{"compound": "Ag2GeSe2Te", "space_group": "Imm2", "method": "DFT-r2SCAN", "volume [Å³/atom]": 27.6}
{"compound": "Pd3In", "space_group": "Pm-3m", "method": "optB86b-vdW", "volume [Å³/atom]": 16.0}
{"compound": "In2Al2N3As", "space_group": "Pm", "method": "HSE12s", "volume [Å³/atom]": 15.1}
{"compound": "Li3NbO4", "space_group": "I4/mmm", "system": "-0.75% biaxial strain in the (110) plane", "method": "vdW-DF2", "volume [Å³/atom]": 9.6, "measured": "unstrained Li3NbO4 (C2/m): volume = 9.48 Å³/atom (300 K, diffraction)"}
{"compound": "zinc-blende GeC", "space_group": "F-43m", "method": "DFT-PBEsol", "volume [Å³/atom]": 11.9}
{"compound": "CuAgCdSnSTe3", "space_group": "P1", "method": "DFT-r2SCAN", "volume [Å³/atom]": 29.5}
{"compound": "YScGe2", "space_group": "Pm", "method": "DFT-PBEsol", "volume [Å³/atom]": 20.4}
{"compound": "NbMo2Pt", "space_group": "P4/mmm", "method": "LAK", "volume [Å³/atom]": 16.6}
{"compound": "MgV2O2F8", "space_group": "C2/m", "method": "DFT (LDA)", "volume [Å³/atom]": 13.1}
{"compound": "CdHgZn2Se4", "space_group": "Cm", "system": "+2% strain applied along the [100] axis", "method": "DFT-HSE06", "volume [Å³/atom]": 26.3}
{"compound": "beta-HfMo2O8", "space_group": "C2/c", "system": "+2% biaxial strain in the (001) plane", "method": "DFT-PBEsol", "volume [Å³/atom]": 13.1}
{"compound": "RuIn3", "space_group": "P42/mnm", "method": "HISS", "volume [Å³/atom]": 22.0}
{"compound": "Ta3Mo2", "space_group": "R-3m", "method": "rMS-RPBEl", "volume [Å³/atom]": 16.8}
{"compound": "cubic CeO2", "method": "PET-OMat-S (machine-learned potential)", "volume [Å³/atom]": 13.6, "measured": "volume = 13.18 Å³/atom (298 K, diffraction)"}
{"compound": "Y4S3O4", "space_group": "Amm2", "method": "DFT-r2SCAN", "volume [Å³/atom]": 16.9}
{"compound": "InGa2Zn", "space_group": "P4/mmm", "method": "DFT-PBEsol", "volume [Å³/atom]": 19.4}
{"compound": "NbTa3", "space_group": "P42/mmc", "method": "DFT-HSE06", "volume [Å³/atom]": 18.5}
{"compound": "Cu2CdIn2Se5", "space_group": "Cm", "method": "DFT-r2SCAN", "volume [Å³/atom]": 25.4}
{"compound": "GaAl3P2Sb2", "space_group": "P-4m2", "system": "-1% strain applied along the [001] axis", "method": "DFT-r2SCAN", "volume [Å³/atom]": 24.4}
{"compound": "Zn2PdNi", "space_group": "P4/mmm", "method": "DFT-r2SCAN", "volume [Å³/atom]": 12.8}
{"compound": "Mg2CdZnO4", "space_group": "Cm", "method": "MACE-MPA-0 (machine-learned potential)", "volume [Å³/atom]": 13.3}
{"compound": "NbGa3", "space_group": "I4/mmm", "system": "+0.8% strain applied along the [001] axis", "method": "DFT-r2SCAN", "volume [Å³/atom]": 15.8, "measured": "unstrained NbGa3 (I4/mmm): volume = 15.69 Å³/atom (diffraction)"}
{"compound": "Pd6HfSn", "space_group": "Fm-3m", "method": "DFT-r2SCAN", "volume [Å³/atom]": 15.9}
{"compound": "In4NP2Bi", "space_group": "Pmm2", "method": "DFT-r2SCAN", "volume [Å³/atom]": 25.5}
{"compound": "Ga5B3Sb8", "space_group": "R3m", "method": "DFT-PBEsol", "volume [Å³/atom]": 24.3}
{"compound": "HgBe3S2Se2", "space_group": "Pmm2", "system": "(001)-plane biaxial strain: +1.6%", "method": "DFT-PBEsol", "volume [Å³/atom]": 18.2}
{"compound": "Sn2Ge7Si3", "space_group": "P3m1", "method": "DFT-r2SCAN", "volume [Å³/atom]": 24.0}
{"compound": "CuAl2-type Ta2Ni", "space_group": "I4/mcm", "system": "-1.5% biaxial strain in the (001) plane", "method": "DFT-HSE06", "volume [Å³/atom]": 15.1, "measured": "unstrained Ta2Ni (I4/mcm): volume = 15.55 Å³/atom (diffraction)"}
{"compound": "Sn3Si7", "space_group": "I-4m2", "method": "GFN1-xTB (tight binding)", "volume [Å³/atom]": 25.0}
{"compound": "FePdAl2", "space_group": "P4/mmm", "method": "DFT-r2SCAN", "volume [Å³/atom]": 12.7}
{"compound": "Zr8LiPdAg2", "space_group": "I4/mmm", "method": "HSE12", "volume [Å³/atom]": 20.9}
{"compound": "CaNiZnAl2", "space_group": "I4mm", "method": "DFT-HSE06", "volume [Å³/atom]": 18.3}